| formula | symmetry | case | method | theoretical electronic band gap [eV] | observed |
|---|---|---|---|---|---|
| SrGe2Se3 | Immm | at the lattice parameters of SrSn2Se3 | HSE06 | 1.7 | - |
| SrPbV2O8 | P-3 | - | PBEsol+DMFT | 3.6 | - |
| Mn4Co3Ni intermetallic | Amm2 | - | HSE12s | 0.0 | - |
| LTO La2CuO4 | - | +1% isotropic strain within the (001) plane | r²SCAN | 0.0 | - |
| RuO4 | C2/c | at 3 GPa | B1WC | 3.3 | - |
| strontium lead oxide Sr2PbO4 | I4/mmm | - | LDA | 1.5 | Sr2PbO4 (Pbam): optical gap = 1.75 eV (roughly, at room temperature, by diffuse reflectance, on a powder) |
| P2O3 | P21/m | - | LDA (VWN) | 3.4 | - |
| RuCu3Al3 intermetallic | R3m | - | SOGGA | 0.0 | - |
| hafnium niobium platinum sulfide HfNbPtS6 | P3m1 | -4.5% isotropic strain within the (0001) plane | HSE12s | 0.0 | - |
| In3Al2PSb4 | C2 | -1.5% isotropic strain within the (001) plane | WC | 0.6 | - |
| manganese cobalt nitride Mn2CoN | P-6m2 | - | r²SCAN | 0.0 | - |
| H3PO4 | Cm | pressurized to 2 GPa | HSE06+D3 | 8.0 | - |